{"formula": "Al4PN3", "sg": "R3m", "xc": "PBE+D3", "volume [Å³/atom]": 12.4}
{"formula": "Heusler LuPd2Sn", "xc": "DFT-PBEsol", "density [g/cm³]": 11.59, "mean distance to the nearest neighbour [Å]": 2.868, "lattice constant a [Å]": 6.622, "mean distance from the Lu site to its 8 nearest neighbours [Å]": 2.868, "experiment": "a = 6.644 Å (powder X-ray diffraction)"}